Computed values

Task: estimate the HSE06 hybrid DFT result for wurtzite InAs (P63mc).
Answer: calculated lowest direct bandgap 0.183 eV
In the lab, InAs (wurtzite, P63mc) shows a band gap of 0.48 eV (nanostructure, 10 K, polarized photocurrent spectroscopy).

Q: What does vdW-DF-cx give for cubic barium titanate?
A: The harmonic mean of the directional hole effective masses is 1.103 mₑ.